{"formula": "ordered In₀.₅Ga₀.₅N", "sg": "No. 115", "xc": "vdW-DF2", "atomic volume [Å^3/atom]": 15}
{"formula": "SrHF", "sg": "F-43m", "xc": "DFT-PBEsol", "remark": "without LO-TO splitting", "highest optical phonon frequency at Γ [cm^-1]": 830}
{"formula": "Ga₆PAs₅", "sg": "No. 156", "xc": "DFT-PBEsol", "density ρ [g/cm³]": 5.128, "average nearest-neighbor distance ⟨dNN⟩ [angstrom]": 2.425, "lattice constant a [angstrom]": 3.978, "c-axis lattice parameter [angstrom]": 19.47, "Ga-site bond length averaged over the 4 nearest neighbours [angstrom]": 2.435}
{"formula": "LaYAl2O6", "sg": "R32", "xc": "DFT (LDA)", "computed bandgap [eV]": 4.5}
{"formula": "WRuN", "sg": "No. 129", "case": "-1.2% axial strain in the [100] direction", "xc": "DFT-PBEsol", "computed bandgap [eV]": 0.0}
{"formula": "BaSnNb₂O₆", "sg": "No. 123", "xc": "MACE-MPA-0 (machine-learned potential)", "formation energy per atom [eV per atom]": -2.4}
{"formula": "zincblende CdTe", "sg": "No. 216", "case": "same cell size and shape as HgTe", "measured": "unstrained CdTe (F-43m): shear modulus = 14.2 GPa, C12 = 36.5 GPa (single crystal, 293 K, ultrasonic), C44 = 20.18 GPa (293 K); unstrained CdTe (cubic, F-43m): Young's modulus = 36.52 GPa; unstrained CdTe (zincblende, F-43m): C11 = 53.51 GPa (298 K)", "xc": "DFT (LDA)", "modulus of rigidity (Hill average) [GPa]": 15.52, "isotropic Young's modulus in the Voigt–Reuss–Hill (VRH) scheme [GPa]": 41.61, "elastic stiffness coefficient c11 [GPa]": 56.06, "elastic stiffness coefficient c12 [GPa]": 37.21, "elastic stiffness coefficient c44 [GPa]": 21.68}
{"formula": "LaLuTa2O8", "sg": "P2", "xc": "MACE-MPA-0 (machine-learned potential)", "atomic volume [Å^3/atom]": 13}
{"formula": "BaSrTi2O6", "sg": "P4/mmm", "case": "-0.75% biaxial strain in the (100) plane", "xc": "PET-OMat-S (machine-learned potential)", "E(ε) − E(0) [meV/atom]": 1.447, "average in-plane normal stress (+ tensile, − compressive) [GPa]": -2.474}
{"formula": "ordered Mg₀.₂₅Cd₀.₇₅O", "sg": "No. 38", "xc": "DFT (LDA)", "remark": "doubtful: it includes the strain energy of another functional's geometry", "formation energy per atom [eV per atom]": -1.6}
{"formula": "Al2PAs", "sg": "P-4m2", "case": "+2.4% biaxial strain in the (001) plane, other dimensions held", "xc": "DFT-PBE", "softest optical mode frequency at q = 0 (negative if unstable) [cm^-1]": 127.6, "orientationally averaged electronic relative permittivity εr,∞": 9.069}
{"formula": "VWN₂Se₂", "sg": "No. 123", "case": "+3% biaxial strain in (001), no Poisson relaxation", "xc": "PBE+D3(BJ)", "magnetic moment per atom [μ_B/atom]": 0.2}
{"formula": "NbWTe4", "sg": "P-3m1", "xc": "DFT (LDA)", "formation energy per atom [eV per atom]": -0.3}
{"formula": "SbO₂", "sg": "No. 225", "case": "16 GPa", "xc": "DFT-PBEsol", "Fermi-level density of states [states/eV per atom]": 0.414, "average vF [10⁵ m/s]": 4.416}
{"formula": "Y₂O₃", "sg": "No. 167", "case": "-0.8% equibiaxial strain in (112̄0)", "measured": "unstrained Y2O3 (cubic bixbyite, Ia-3): optical gap = 5.71 eV (powder, diffuse reflectance)", "xc": "PBE0@PBE", "computed bandgap [eV]": 6.8}
{"formula": "Ga5AlSb6", "sg": "P3m1", "xc": "DFT-PBEsol", "density ρ [g/cm³]": 5.338, "average nearest-neighbor distance ⟨dNN⟩ [angstrom]": 2.648, "lattice constant a [angstrom]": 4.315, "c-axis lattice parameter [angstrom]": 21.34, "Sb-site bond length averaged over the 4 nearest neighbours [angstrom]": 2.651}
{"formula": "Sr₂GaMnO₅F", "sg": "No. 47", "case": "+4.5% shear, axes [100] and [001]", "xc": "DFT-PBEsol", "remark": "not the ground state; doubtful", "DOS near EF (about ±0.2 eV) [states/eV per atom]": 0.092, "spin polarisation of the electronic states near the Fermi level [%]": 83.95}
{"formula": "ordered Mg₀.₂Hg₀.₈S", "sg": "No. 160", "xc": "MACE-MPA-0 (machine-learned potential)", "softest optical mode frequency at q = 0 (negative if unstable) [cm^-1]": 20.82}
{"formula": "PtSn₄", "sg": "No. 68", "case": "+1% equibiaxial strain in (001)", "xc": "DFT (r2SCAN)", "maximum distance from Pt to its first-shell neighbors [angstrom]": 2.820, "lattice strain Δd/d0 of the (001) planes [%]": -0.758}
{"formula": "Al3P2As", "sg": "P-3m1", "xc": "DFT (LDA)", "DOS near EF (about ±0.2 eV) [states/eV per atom]": 0.310}
{"formula": "2H-WSe2", "sg": "P63/mmc", "case": "+0.75% biaxial strain in the (0001) plane", "measured": "WSe2 (single layer, P63/mmc): hole mass = 0.54 m_e (monolayer, film, ARPES)", "xc": "rev-vdW-DF2", "directionally averaged hole effective mass (harmonic mean) [m₀]": 0.857, "E(ε) − E(0) [meV/atom]": 1.521, "average in-plane normal stress (+ tensile, − compressive) [GPa]": 1.633}
{"formula": "LaSi2", "sg": "P4132", "case": "on the lattice of SrSi2", "xc": "DFT (r2SCAN)", "average nearest-neighbor distance ⟨dNN⟩ [angstrom]": 2.682, "La-site bond length averaged over the 8 nearest neighbours [angstrom]": 3.288}
{"formula": "KSn₂", "sg": "No. 227", "xc": "TPSS", "remark": "doubtful", "formation energy per atom [eV per atom]": -0.2}
{"formula": "Nb₂O₅", "sg": "No. 11", "case": "+1.2% axial strain in the [100] direction", "measured": "unstrained Nb2O5 (phase not stated): band gap = 3.4 eV (approximate)", "xc": "HSE06@PBE", "computed bandgap [eV]": 4.6}
{"formula": "InBP₂", "sg": "No. 160", "case": "1.5 GPa", "xc": "PBE+D3", "Fermi-level density of states [states/eV per atom]": 0.072}
{"formula": "CaMgNF", "sg": "I-4m2", "xc": "DFT-PBE", "average electron effective mass [m₀]": 0.25}
{"formula": "Ga₃As₂Sb", "sg": "No. 44", "xc": "DFT-PBEsol", "softest optical mode frequency at q = 0 (negative if unstable) [cm^-1]": 59.14}
{"formula": "Nb₃TaCN₃", "sg": "No. 25", "xc": "DFT-PBE", "formation energy per atom [eV per atom]": -0.9}
{"formula": "CoNi₄Si₁₀", "sg": "No. 139", "case": "+2% biaxial strain in (001), no Poisson relaxation", "xc": "DFT (LDA)", "DOS near EF (about ±0.4 eV) [states/eV per atom]": 0.270}
{"formula": "ordered ZnSe₀.₂Te₀.₈", "sg": "No. 160", "xc": "DFT-PBEsol", "average electron effective mass [m₀]": 0.10}
{"formula": "HgCd₇S₆Te₂", "sg": "No. 156", "case": "+2% equibiaxial strain in (0001)", "xc": "Stillinger-Weber (force field)", "E(ε) − E(0) [meV/atom]": 7.253, "average in-plane normal stress (+ tensile, − compressive) [GPa]": 2.095}
{"formula": "La₃Os₄Fe₄B₆", "sg": "No. 42", "xc": "SevenNet-0 (machine-learned potential)", "modulus of rigidity (Hill average) [GPa]": 56.92, "isotropic Young's modulus in the Voigt–Reuss–Hill (VRH) scheme [GPa]": 156.0, "νH": 0.370, "polycrystalline longitudinal sound velocity [km s⁻¹]": 5.068, "S-wave velocity of the polycrystalline material [km s⁻¹]": 2.301, "ΘD (elastic) [K]": 325.9}